Calculated properties

## FePdNi4 (F-43m)
PBEsol+SOC results
remark: doubtful
total magnetic moment per atom: 0.88 μB per atom

## Re2CoGa (F-43m)
WC results
total magnetic moment per atom: 0.41 μB per atom

## MnAu2Ga (Fm-3m, no. 225), +2.4% strain along [110], no Poisson relaxation
DFT (LDA) results
total magnetic moment per atom: 0.98 μB per atom

## ZrVBi (I4/mmm, no. 139)
MGGAC results
total magnetic moment per atom: 0.25 μB per atom

## MoFe4 (I4/m)
DFT (LDA) results
total magnetic moment per atom: 1.63 μB per atom

## CoPd7 (Fm-3m, no. 225)
DFT (r2SCAN) results
remark: doubtful
total magnetic moment per atom: 0.63 μB per atom

## Cu2Sb-type MnAlGe (P4/nmm), at 15 GPa
hybrid DFT (HSE06) results
total magnetic moment per atom: 1.03 μB per atom
expt.: MnAlGe (P4/nmm): net moment = 0.567 μB/atom (extrapolated to 0 K, by magnetisation measurements, on a single crystal)

## LaCo2Sn2B (P4/mmm, no. 123), in the unit cell of LaCo2Ga2B
hybrid DFT (HSE06) results
total magnetic moment per atom: 0.36 μB per atom

## L12 Ni3Pd (Pm-3m, no. 221)
TPSS results
total magnetic moment per atom: 0.61 μB per atom
expt.: Ni0.75Pd0.25 (alloy, Fm-3m): saturation moment per atom = 0.59 μB

## IrPdO4 (Cmmm, no. 65)
hybrid DFT (HSE06) results
total magnetic moment per atom: 0.22 μB per atom

## MoVS4 (P-6m2, no. 187)
r²SCAN+rVV10+SOC results
total magnetic moment per atom: 0.16 μB per atom

## TiGe (P-6m2, no. 187)
hybrid DFT (HSE06) results
total magnetic moment per atom: 0.51 μB per atom